DFT results

lanthanum orthoferrite (space group Pm$\bar{3}$m, cubic), under 3 GPa by PBEsol => density of states within about 0.2 eV of the Fermi level 0.482 states/eV per atom, spin polarisation near the Fermi level -65.47 %, largest spin moment on one atom 2.352 μB, enthalpy relative to the R-3c structure 9.98 meV/atom; vs observed: LaFeO3 (orthorhombic perovskite, Pnma) at ambient pressure: ordered moment 4.6 μB (for Fe)
cadmium silicon diphosphide (space group P3m1, trigonal) by rVV10 => density of states within about 0.2 eV of the Fermi level 0.360 states/eV per atom, mean Fermi velocity 3.371 10⁵ m/s
MoGeSi (space group I4mm, tetragonal), +0.8% isotropic strain within the (001) plane by SCAN (remark: doubtful) => density of states within about 0.2 eV of the Fermi level 0.071 states/eV per atom
YCI, nanosheet, both in-plane lattice constants changed by +1.2% by PBEsol => density of states within about 0.2 eV of the Fermi level 0.291 states/eV per atom
SnZnTe$_{2}$ (space group P4mm, tetragonal) by MS2 => density of states within about 0.2 eV of the Fermi level 0.386 states/eV per atom, mean Fermi velocity 6.165 10⁵ m/s
TiNbRu$_{2}$ (space group P4/mmm, tetragonal) by PBEsol => density of states within about 0.2 eV of the Fermi level 0.898 states/eV per atom, mean Fermi velocity 3.502 10⁵ m/s, shear modulus (Hill average) 76.78 GPa, Young's modulus (Hill average) 208.6 GPa, elastic constant C11 350.1 GPa, elastic constant C12 179.4 GPa
Mg2AgCd (space group Fm-3m), at 2 GPa by revPBE+D3(BJ) => density of states within about 0.2 eV of the Fermi level 0.252 states/eV per atom, mean Fermi velocity 13.11 10⁵ m/s
PdAuSn$_{8}$ (space group C222, orthorhombic) by PBEsol => density of states within about 0.2 eV of the Fermi level 0.385 states/eV per atom, shear modulus (Hill average) 20.87 GPa, Young's modulus (Hill average) 55.95 GPa, Poisson's ratio (Hill average) 0.340, longitudinal speed of sound in a polycrystal 3.258 km/s, transverse speed of sound in a polycrystal 1.603 km/s
TiPt3Si3Ge (space group Pm), +2% uniaxial strain along [010], other dimensions held by PBEsol => density of states within about 0.2 eV of the Fermi level 0.553 states/eV per atom, energy relative to the unstrained cell 3.707 meV/atom, uniaxial stress, positive in tension 3.943 GPa
VSSe (space group P$\bar{6}$m2, hexagonal), non-spin-polarized by PBE+D3(BJ) => density of states within about 0.2 eV of the Fermi level 1.022 states/eV per atom, energy relative to the ferromagnetic start 33.93 meV per V atom
AgSe (space group F$\bar{4}$3m, cubic) by r²SCAN => density of states within about 0.2 eV of the Fermi level 0.887 states/eV per atom, mean Fermi velocity 5.076 10⁵ m/s
ScTaNb2Mn2 (space group Imm2), at 5 GPa by PBEsol => density of states within about 0.2 eV of the Fermi level 0.721 states/eV per atom
nickeline (NiAs) (space group P63/mmc), started as P63/mmc by PBE+SOC => density of states within about 0.2 eV of the Fermi level 0.599 states/eV per atom
PtPd$_{2}$NiSi$_{4}$ (space group Pm, monoclinic), +3% (001) biaxial strain, out-of-plane dimension fixed by PBEsol => density of states within about 0.2 eV of the Fermi level 0.270 states/eV per atom, mean in-plane stress, positive in tension 10.32 GPa
SiGe (space group P6$_{3}$/mmc, hexagonal) by LDA => density of states within about 0.2 eV of the Fermi level 0.362 states/eV per atom, mean Fermi velocity 11.13 10⁵ m/s, energy relative to the R-3m structure 274.9 meV/atom
CdGeNBi (space group P3m1, trigonal), under 2 GPa by r²SCAN => density of states within about 0.2 eV of the Fermi level 0.138 states/eV per atom